Calculated properties

crystal	space group	case	theory	remark	result	experimental value
hexagonal LaBr3	-	geometry optimized at the r²SCAN+rVV10 level	HSE06	-	calculated lowest direct bandgap 4.64 eV	band gap 5.3 eV
rhombohedral Sb2Te3	R-3m, no. 166	-	r2SCAN	the highest of several in any direction	LO phonon frequency at Γ 163 1/cm	-
Mn2Mo3O8	P63mc	-	rev-vdW-DF2	-	atomic volume 11.4 Å^3/atom	volume 11.50 Å³/atom (diffraction)
huebnerite MnWO4	-	-	PET-OMATPES (a learned potential that was trained on r2SCAN), at its own relaxed structure and not DFT's	-	formation energy -2.28 eV/atom	formation enthalpy -2.2556 eV/atom (monoclinic, 298 K)
CeCu2Si2	I4/mmm, no. 139	-	vdW-DF-cx	-	G_iso 77.5 GPa; isotropic Young's modulus 193 GPa; ν_iso 0.242; elastic constant C11 223 GPa; elastic constant C12 57.7 GPa; elastic constant C13 89.9 GPa	-
BaLa2In2S7	Pbam, no. 55	-	optB86b-vdW	-	atomic volume 24.3 Å^3/atom	-
HgCr2S4	Fd-3m	-	r2SCANh	-	a-axis lattice constant 10.289 angstrom	a = 10.273 Å (spinel, 298 K)
periclase (MgO)	-	-	revTPSS	-	elastic constant C33 296 GPa; elastic constant C44 146 GPa; elastic constant C66 146 GPa	C44 151.4 GPa (NaCl type, single crystal)